{"compound": "BeCd4Se2Te3", "space_group": "Cm", "system": "(010) surface, 6.5 Å film", "method": "DFT-r2SCAN", "ionization energy [eV]": 5.74}
{"compound": "cesium hexafluoronickelate(IV) (Cs2NiF6)", "space_group": "Fm-3m, cubic", "system": "(110) face, 9.4 Å thick layer", "method": "DFT-PBEsol", "ionization energy [eV]": 7.44}
{"compound": "(110) zincblende SiGe surface", "system": "d_slab = 9.8 Å, hydrogen termination", "method": "revPBE", "ionization energy [eV]": 4.47}
{"compound": "GaAl4Sb5", "space_group": "Imm2", "system": "(100) surface, 4.4 Å film", "method": "DFT-HSE06", "ionization energy [eV]": 5.56}
{"compound": "lutetium niobate (LuNbO4)", "space_group": "I4_1/amd, tetragonal", "system": "(110) face, 10.1 Å thick layer", "method": "DFT-PBEsol", "ionization energy [eV]": 7.43}
{"compound": "(110) Pb6S3SeTe2 surface", "space_group": "P2/m, monoclinic", "system": "11.5 Å thick layer", "method": "DFT (LDA)", "ionization energy [eV]": 4.78}
{"compound": "(100) CdZn4Se5 surface", "space_group": "I-4m2, tetragonal", "system": "4.0 Å thick layer", "method": "DFT (LDA)", "ionization energy [eV]": 5.78}
{"compound": "(100) TiZrO4 surface", "space_group": "P-42_1m, tetragonal", "system": "7.2 Å thick layer", "method": "vdW-DF-cx", "ionization energy [eV]": 7.31}
{"compound": "(11-20) InBAsBi surface", "space_group": "R3m, rhombohedral", "system": "4.1 Å thick layer", "method": "DFT-PBE", "ionization energy [eV]": 4.72}
{"compound": "(010) Si2GeN4 surface", "space_group": "P2_1/m, monoclinic", "system": "5.9 Å thick layer", "method": "DFT-HSE06", "ionization energy [eV]": 7.01}
{"compound": "CdPSe3", "space_group": "R-3, rhombohedral", "system": "two-dimensional crystal, number of layers: 2", "method": "DFT (LDA)", "ionization energy [eV]": 5.87}
{"compound": "(11-20) InAl2AsSb2 surface", "space_group": "P3m1, trigonal", "system": "6.6 Å thick layer", "method": "WC", "ionization energy [eV]": 4.99}
{"compound": "(010) YScInN3 surface", "space_group": "Imm2, orthorhombic", "system": "9.4 Å thick layer", "method": "DFT (LDA)", "ionization energy [eV]": 4.20}
{"compound": "InGaAlP3", "space_group": "Imm2", "system": "(010) surface, 5.9 Å film", "method": "PBE+D3(BJ)", "ionization energy [eV]": 5.32}
{"compound": "(001) scheelite-type zirconium germanate surface", "system": "7.9 Å thick layer", "method": "DFT-PBE", "ionization energy [eV]": 7.31}
{"compound": "(11-20) MgZnSSe surface", "space_group": "P3m1, trigonal", "system": "10.1 Å thick layer", "method": "RPBE+D3", "ionization energy [eV]": 5.98}
{"compound": "Sn3PbO4", "system": "neutral Sn vacancy (site 2 of 2) in a sheet, periodic cell with 32 atoms", "method": "r2SCAN+rVV10", "remark": "doubtful", "ionization energy [eV]": 5.57}
{"compound": "Al3In2GaTe3Se3", "system": "two-dimensional crystal", "method": "DFT (LDA)", "remark": "doubtful", "ionization energy [eV]": 5.68}
{"compound": "PbSe", "space_group": "Cmcm", "system": "sheet, 3 layers", "method": "HSE06@PBE", "ionization energy [eV]": 4.77}
{"compound": "(010) Al5InP3As3 surface", "space_group": "Cm, monoclinic", "system": "17.9 Å thick layer", "method": "HSE06@PBE", "ionization energy [eV]": 5.70}
{"compound": "Ge2BiSb3Te8", "space_group": "Pm, monoclinic", "system": "two-dimensional crystal, 1-layer", "method": "HSE06@PBE", "remark": "doubtful", "ionization energy [eV]": 5.31}
{"compound": "rutile HfO2", "space_group": "P42/mnm", "system": "(110) surface, 10.4 Å film", "method": "DFT-r2SCAN", "ionization energy [eV]": 7.20}
{"compound": "PtSSe", "space_group": "P2_1/m, monoclinic", "system": "two-dimensional crystal, 1-layer", "method": "optB88-vdW", "ionization energy [eV]": 6.05}
{"compound": "(10-10) wurtzite zinc telluride surface", "space_group": "P6_3mc, hexagonal", "system": "3.8 Å thick layer", "method": "DFT-PBE", "ionization energy [eV]": 5.41, "experiment": "ZnTe (cubic): ionisation energy 5.76 eV (298 K, photoelectric threshold)"}
{"compound": "(110) zincblende gallium phosphide surface", "space_group": "F-43m, cubic", "system": "9.6 Å thick layer", "method": "PBE+D4", "ionization energy [eV]": 5.32, "experiment": "ionisation energy 5.98 eV (single crystal, (110) face, 1x1 surface)"}
{"compound": "(110) chalcopyrite zinc germanium arsenide surface", "system": "4.0 Å thick layer", "method": "DFT (LDA)", "ionization energy [eV]": 5.54}
{"compound": "SnO", "space_group": "Pnma", "system": "sheet, 4 layers", "method": "DFT-HSE06", "ionization energy [eV]": 5.45, "experiment": "SnO (P4/nmm): ionisation energy 4.65 eV (film, p-type, measured in air, photoelectron spectroscopy in air)"}
{"compound": "(010) Pb3Cd2Se5 surface", "space_group": "C2/m, monoclinic", "system": "12.0 Å thick layer", "method": "DFT-PBEsol", "ionization energy [eV]": 4.61}
{"compound": "(110) zincblende indium phosphide surface", "system": "12.6 Å thick layer", "method": "PBE+D3(BJ)", "ionization energy [eV]": 5.29, "experiment": "ionisation energy 5.69 eV ((110) face, photoelectric threshold)"}
{"compound": "InGaSeTe", "system": "neutral Se vacancy in a sheet, periodic cell with 36 atoms", "method": "DFT-PBEsol", "remark": "doubtful", "ionization energy [eV]": 4.90}
{"compound": "(001) LiSbS2 surface", "space_group": "C2/c, monoclinic", "system": "5.5 Å thick layer", "method": "DFT-PBEsol", "ionization energy [eV]": 4.74}
{"compound": "Rb2Se3", "space_group": "Cmc21", "system": "(110) surface, 18.7 Å film", "method": "DFT-PBEsol", "ionization energy [eV]": 3.95}